Simulation summary

compound & space group & observed & functional & remark & result \\
\hline
FeCo3Ni3 & R3 & - & r2SCAN & - & maximum on-site magnetic moment 3.00 μB; μ0M 1.58 T; magnitude of the spin polarisation P at the Fermi energy 66 %; energy gain of the FM state over the most stable alternative spin configuration 118 meV per magnetic atom \\
inverse perovskite Ti3InN & - & - & r2SCAN & - & maximum on-site magnetic moment 0.38 μB; μ0M 0.00 T; magnitude of the spin polarisation P at the Fermi energy 0.00 %; energy gain of the FM state over the most stable alternative spin configuration -14 meV per magnetic atom \\
PaMoO5 & C2/c & - & HSE06 & - & maximum on-site magnetic moment 0.46 μB; μ0M 0.00 T; energy gain of the FM state over the most stable alternative spin configuration -37 meV per magnetic atom \\
BaRuO4 & P21/c & - & r2SCAN & - & maximum on-site magnetic moment 0.79 μB; μ0M 0.00 T; energy gain of the FM state over the most stable alternative spin configuration -5 meV per magnetic atom \\
Co6InGa5 & P-3m1 & - & r2SCAN & - & maximum on-site magnetic moment 0.89 μB; μ0M 0.00 T; magnitude of the spin polarisation P at the Fermi energy 0.00 % \\
CeIr2P2 & P4/nmm & - & r2SCAN & - & maximum on-site magnetic moment 0.69 μB; μ0M 0.00 T; magnitude of the spin polarisation P at the Fermi energy 0.00 %; energy gain of the FM state over the most stable alternative spin configuration -27 meV per magnetic atom \\
lammerite (Cu3(AsO4)2) & P21/c & - & r²SCAN+U & - & maximum on-site magnetic moment 0.74 μB; μ0M 0.00 T; energy gain of the FM state over the most stable alternative spin configuration -10 meV per magnetic atom \\
spinel ZnFe2O4 & Fd-3m & ordered moment 4 μB (spinel, for Fe, extrapolated to 0 K); ZnFe2O4 (spinel, Fd-3m): saturation magnetisation 0.197 T (film, nanostructure, sputtered, annealed 400 C in air, nanocrystalline, cation-disordered, field in plane) & HSEsol & - & maximum on-site magnetic moment 4.04 μB; μ0M 1.59 T \\
LaCuO3 & R-3c & - & r²SCAN+U & - & maximum on-site magnetic moment 0.79 μB; μ0M 0.00 T; energy gain of the FM state over the most stable alternative spin configuration -184 meV per magnetic atom \\
Zr6Co16Ge7 & Fm-3m & - & r2SCAN & - & maximum on-site magnetic moment 1.37 μB; μ0M 0.00 T; magnitude of the spin polarisation P at the Fermi energy 0.00 %; energy gain of the FM state over the most stable alternative spin configuration -43 meV per magnetic atom \\
Ruddlesden-Popper Ca2MnO4 & I41/acd & ordered moment 2.6 μB (for Mn, 1.5 K, neutron powder diffraction) & r2SCAN & - & maximum on-site magnetic moment 2.38 μB; μ0M 0.00 T; energy gain of the FM state over the most stable alternative spin configuration -48 meV per magnetic atom \\
Li4V2F9 & P-3c1 & - & r2SCAN & the magnetic order is undecided & maximum on-site magnetic moment 1.85 μB; μ0M 0.39 T; energy gain of the FM state over the most stable alternative spin configuration 0.0 meV per magnetic atom \\
RbCr3O8 & C2/m & - & r²SCAN+U & - & maximum on-site magnetic moment 2.30 μB; μ0M 0.00 T; energy gain of the FM state over the most stable alternative spin configuration -7 meV per magnetic atom \\
Nb4FeSi & P4/mcc & - & r2SCAN & - & maximum on-site magnetic moment 1.86 μB; μ0M 0.00 T; magnitude of the spin polarisation P at the Fermi energy 0.00 %; energy gain of the FM state over the most stable alternative spin configuration -20 meV per magnetic atom \\
LuFe4P2 & P42/mnm & - & PBEsol & the magnetic order is undecided & maximum on-site magnetic moment 0.58 μB; μ0M 0.31 T; magnitude of the spin polarisation P at the Fermi energy 26 %; energy gain of the FM state over the most stable alternative spin configuration 1 meV per magnetic atom \\
TiMo3Mn2B4 & Amm2 & - & r2SCAN & - & maximum on-site magnetic moment 2.64 μB; μ0M 0.00 T; magnitude of the spin polarisation P at the Fermi energy 0.00 %; energy gain of the FM state over the most stable alternative spin configuration -5 meV per magnetic atom \\